Simulation summary

According to PBE+U, Sr3VCrO6 [C2/c, monoclinic] has an average volume per atom of 13.6 A^3/atom.
At the DFT-PBE level, rock-salt TiC [Fm-3m] (+1% biaxial strain in the (111) plane) shows an average volume per atom of 10.3 A^3/atom. In the lab, unstrained TiC (Fm-3m) shows a volume of 10.13 Å³/atom (diffraction).
At the DFT-PBEsol level, CoNbO4 [Cmmm, orthorhombic] shows an average volume per atom of 10.0 A^3/atom. As measured, CoNbO4 (C2/m) has a volume of 11.76 Å³/atom (diffraction).
At the MACE-MPA-0+D3(BJ) (machine-learned potential) level, LuScTa2O8 [P2, monoclinic] (-3% uniaxial strain along [001]) shows an average volume per atom of 11.9 A^3/atom.
According to DFT (LDA), NaCuSe [P4/nmm] (+1% uniaxial strain along [110]) has an average volume per atom of 17.8 A^3/atom. In experiments on unstrained NaCuSe (P4/nmm), the volume is 19.11 Å³/atom (diffraction).
According to MACE-MPA-0 (machine-learned potential), hexagonal GaN has an average volume per atom of 11.7 A^3/atom. Measurements on GaN (P63mc) find a volume of 11.52 Å³/atom (diffraction).
At the PET-MAD-S 1.6 (machine-learned potential) level, Ni2Cu3 [C2/m, monoclinic] (-0.75% biaxial strain in the (100) plane) shows an average volume per atom of 10.9 A^3/atom.
At the MACE-MPA-0+D3(BJ) (machine-learned potential) level, In8GeSiO16 [P-1, triclinic] (at 6 GPa) shows an average volume per atom of 12.4 A^3/atom.
According to DFT-PBE, Na2YAuI6 [Fm-3m, cubic] has an average volume per atom of 43.4 A^3/atom.
According to DFT-PBE, Hf2TiVN4 [P2/m, monoclinic] (-0.8% biaxial strain in the (001) plane) has an average volume per atom of 10.5 A^3/atom.
According to EAM (force field), PdAu [R-3m] (-1.5% biaxial strain in the (10-10) plane) has an average volume per atom of 15.7 A^3/atom.
According to DFT-PBEsol, Y2InGaS6 [P-6m2, hexagonal] has an average volume per atom of 23.2 A^3/atom.